| Compound | Symmetry | Case | Theory | Remark | Result | observed |
|---|---|---|---|---|---|---|
| Fe7InN2 | Fm-3m | +1.5% biaxial strain in the (001) plane, other dimensions held | GGA-PBEsol | doubtful | mean biaxial stress (tension positive) 4.720 GPa | - |
| SrCrF4 | I4/mcm | spins ferromagnetic | HSE | - | maximum local spin moment 3.716 μB | - |
| platinum disulfide | R-3m | at 2 GPa | DFT-LDA | - | cell volume per atom 20.1 Å³ per atom | PtS2 (P-3m1) at ambient pressure: volume 18.26 Å³/atom (diffraction) |
| Mn2P | I4/mcm | - | RPA@r2SCAN | - | formation energy from the elements -0.24 eV per atom | - |
| ordered InAs0.5P0.5 | P4/mmm | +1.5% shear strain between [001] and [110] | PBEsol+SOC | doubtful | average electron speed at the Fermi level 6.594 10⁵ m/s | - |
| Na3Ba3As2Bi | P-62m | - | GGA-PBEsol | - | lowest q = 0 optical phonon frequency ν_opt (minus sign if imaginary) 57.63 1/cm | - |
| CuAu-ordered GaP0.5As0.5 | P-4m2 | +2% biaxial strain in the (001) plane | GGA-PBEsol | doubtful: the k-mesh, or the interpolation on it, may be too coarse | ε_∞ (isotropic average) 12.81 | - |
| HfTa2CrC4 | C2/m | - | HSE | - | cell volume per atom 11.1 Å³ per atom | - |